DFT results

With r²SCANh, we obtain for OsGe2 (space group C2/m, no. 12) a volume of 15.5 Å³/atom.
With AM05, we obtain for NiCr2O4 (space group Fd-3m) a volume of 9.8 Å³/atom. Experimentally, it has a volume of 10.24 Å³/atom (302 K, diffraction).